* TlGaF6 [R-3]: PET-MAD-S 1.6 (machine-learned potential) mean atomic volume 13.3 Å^3/atom
* monoclinic Cu2CoIrS4 [Pm]: PET-OMat-S (machine-learned potential) mean atomic volume 17.4 Å^3/atom
* NiAs-type SnCu [P63/mmc], -2.4% biaxial strain in the (10-10) plane: TM mean atomic volume 17.7 Å^3/atom; vs experimental value: unstrained SnCu (P63/mmc): volume = 19.33 Å³/atom (diffraction)
* rhombohedral BaMoF6 [R-3m]: WC mean atomic volume 14.9 Å^3/atom
* YbCo2 [Fd-3m]: SOGGA (remark: doubtful) mean atomic volume 13.5 Å^3/atom; vs experimental value: volume = 15.04 Å³/atom (diffraction)
* CaAuSb [P63mc]: DFT (PBEsol) mean atomic volume 23.7 Å^3/atom; vs experimental value: CaAuSb (P63/mmc): volume = 23.85 Å³/atom (diffraction)
* BeCdZn2S4 [R3m], -3% biaxial strain in the (0001) plane: MACE-MPA-0 (machine-learned potential) mean atomic volume 19.3 Å^3/atom
* InSb2O4Br [P4/mmm]: DFT-LDA mean atomic volume 15.3 Å^3/atom
* cubic indium tantalate [F-43m]: rSCAN mean atomic volume 29.5 Å^3/atom; vs experimental value: InTaO4 (P2/c): volume = 11.98 Å³/atom (diffraction)
* YAgSe2 [P-421m]: r2SCAN meta-GGA mean atomic volume 24.6 Å^3/atom
* hexagonal titanium arsenide [P-6m2], (0001)-plane biaxial strain: -1%: r2SCAN meta-GGA mean atomic volume 17.3 Å^3/atom
* Ni5Pb [R32]: EAM (force field) mean atomic volume 14.6 Å^3/atom
* trigonal K2ThBr6 [P-31m], under uniaxial strain of +2% in the [11-20] direction: r2SCAN+D3(BJ) mean atomic volume 40.1 Å^3/atom
* chalcopyrite zinc tin phosphide, P = 1 GPa: DFT (PBEsol) mean atomic volume 22.0 Å^3/atom
* orthorhombic Mn2ZnGaGe2 [Cmcm]: MACE-MPA-0 (machine-learned potential) mean atomic volume 15.0 Å^3/atom
* tetragonal Sc2ZrIn [P4/mmm], (001)-plane biaxial strain: -1%: r2SCAN meta-GGA mean atomic volume 23.0 Å^3/atom
* monoclinic Pt2Ge2TeS [P21], P = 10 GPa: DFT (PBEsol) mean atomic volume 17.6 Å^3/atom
* monoclinic Pt2P3N [P21]: PET-OMAD-S (machine-learned potential) mean atomic volume 13.9 Å^3/atom
* cubic aluminum nitride [Fm-3m]: WC mean atomic volume 8.3 Å^3/atom; vs experimental value: AlN (P63mc): volume = 10.43 Å³/atom (diffraction)
* monoclinic Sr2ZrTiO6 [C2/m], (001)-plane biaxial strain: -1.6%: rMS-RPBEl mean atomic volume 13.0 Å^3/atom
* pyrite-type SiAs2 [Pa-3]: DFT (PBEsol) mean atomic volume 18.2 Å^3/atom; vs experimental value: volume = 18.21 Å³/atom (diffraction)
* orthorhombic CuMo5 [Cmmm]: r2SCAN+SOC mean atomic volume 15.2 Å^3/atom
* trigonal VTiSiC3 [P3m1], P = 6 GPa: HSE06 hybrid DFT mean atomic volume 11.1 Å^3/atom
* monoclinic SbTe5 [P2/m], (001)-plane biaxial strain: +2%: DFT-LDA mean atomic volume 31.6 Å^3/atom
* F [R-3m], at 3 GPa: PBEsol+D3 mean atomic volume 11.8 Å^3/atom
* tetragonal V2Cr3 [I4/mmm]: r2SCAN meta-GGA mean atomic volume 12.0 Å^3/atom
* cubic V2WRu [Fm-3m], P = 3 GPa: DFT-LDA mean atomic volume 13.2 Å^3/atom
* monoclinic InGa2BSb3P [Cm], (010)-plane biaxial strain: +1%: r2SCAN meta-GGA mean atomic volume 25.6 Å^3/atom
* Sr2Bi2O7 [Imma], +1% biaxial strain in the (010) plane: r2SCAN+D4 mean atomic volume 15.2 Å^3/atom
* SnNb2O6 [C2/c], -1.5% biaxial strain in the (001) plane: DFT (PBEsol) mean atomic volume 12.6 Å^3/atom; vs experimental value: unstrained SnNb2O6 (C2/c): volume = 12.87 Å³/atom (diffraction)
* orthorhombic TaTiSi4 [Amm2]: DFT (PBEsol) mean atomic volume 14.2 Å^3/atom
* hexagonal vanadium monoselenide [P63/mmc]: HSE06 hybrid DFT (remark: not the ground state) mean atomic volume 19.4 Å^3/atom; vs experimental value: volume = 16.59 Å³/atom (diffraction)